First-principles data

crystal & symmetry & system & theory & remark & V/N [A^3/atom] & measured \\
\hline
orthorhombic Hf3Nb4 & Fmm2 & - & PBE & - & 19.8 & - \\
monoclinic WZr2TiSi4 & Pm & - & SevenNet-0 (machine-learned potential) & - & 16.1 & - \\
orthorhombic GaIn2Sb3 & Cmcm & - & PET-MAD-S 1.6 (machine-learned potential) & doubtful: it relaxed to a cell whose proportions differ from the given one's by over 8% & 31.7 & - \\
Ga2AlAs2Sb & I-4m2 & +1% biaxial strain in the (001) plane & PBEsol & - & 24.9 & - \\
orthorhombic TaAl2 & Cmmm & - & PET-OMat-S (machine-learned potential) & - & 16.2 & - \\
orthorhombic Al2GaP2As & Imm2 & - & GFN1-xTB (tight binding) & - & 21.9 & - \\
tetragonal LaMn2Os2B4 & P42 & - & PBE & - & 12.1 & - \\
PbTiO3 & I4/mcm & at 8 GPa & PBE & - & 12.0 & PbTiO3 (P4mm) at ambient pressure: volume = 12.63 Å³/atom (diffraction) \\
CdI2-type tin(IV) selenide & - & +1.5% [1-100] uniaxial strain & LDA & - & 24.8 & unstrained SnSe2 (P-3m1): volume = 25.64 Å³/atom (diffraction) \\
dhcp aluminum & - & - & EAM (force field) & - & 16.6 & Al (Fm-3m): volume = 16.60 Å³/atom (diffraction) \\
CdZn3S4 & P3m1 & - & PBE & - & 21.6 & - \\
rock-salt tin monophosphide & Fm-3m & - & PBEsol & - & 21.0 & - \\
Ag3Cu2In & P-6m2 & +1.5% biaxial strain in the (0001) plane & PBE & - & 17.3 & - \\
CaSrSn2Se6 & Fm-3m & - & r2SCAN & - & 29.1 & - \\
LaNbO4 & I41/a & +0.5% biaxial strain in the (001) plane & PBE & - & 14.5 & unstrained LaNbO4 (C2/c): volume = 13.95 Å³/atom (diffraction) \\
rhombohedral NbSSe & R3m & - & optB88-vdW & - & 21.4 & - \\
hexagonal W2MoC3 & P-6m2 & +1% [11-20] uniaxial strain & PET-OMat-S (machine-learned potential) & - & 10.6 & - \\
rhombohedral Hg2SSe & R3m & - & LDA & - & 26.5 & - \\
WC-type tantalum monocarbide & - & - & PBE & - & 11.6 & TaC (Fm-3m): volume = 11.04 Å³/atom (diffraction) \\
Cr7Zn6Ge2 & Fd-3m & - & PBE & - & 14.8 & - \\
orthorhombic Al4O5 & Cmcm & external pressure of 7.5 GPa & PBEsol & - & 9.8 & - \\
hexagonal Sc5PtSb3 & P63/mcm & -1.5% isotropic strain within the (0001) plane & MACE-MPA-0 (machine-learned potential) & - & 21.4 & - \\
orthorhombic calcium iodide & Pnnm & - & PBEsol & - & 39.9 & - \\
rutile titania & P42/mnm & -0.75% isotropic strain within the (001) plane & Buckingham (force field) & - & 10.0 & unstrained TiO2 (P42/mnm): volume = 10.38 Å³/atom (diffraction) \\
Re4As6S3 & R3m & -2% uniaxial strain along [11-20] & MACE-MPA-0 (machine-learned potential) & - & 19.2 & - \\
trigonal WMoS3Se & P3m1 & -1.6% isotropic strain within the (0001) plane & PBE+D3(BJ) & - & 17.4 & - \\
rhombohedral In2PSb & R3m & - & PBEsol & - & 29.8 & - \\
NaAl2NbO6 & P4mm & - & LDA & doubtful: it relaxed to a cell whose proportions differ from the given one's by over 8% & 11.7 & - \\
monoclinic VPtS2Se2 & C2/m & - & PBE+D3(BJ) & - & 18.8 & - \\
trigonal ScBP2 & P-3m1 & external pressure of 7.5 GPa & PBEsol & - & 13.9 & - \\
orthorhombic YScGaN3 & Imm2 & - & BLYP & - & 12.6 & - \\
tetragonal Sc2TaVO8 & I-4 & -3% isotropic strain within the (001) plane & r²SCAN+D3(BJ) & - & 10.2 & - \\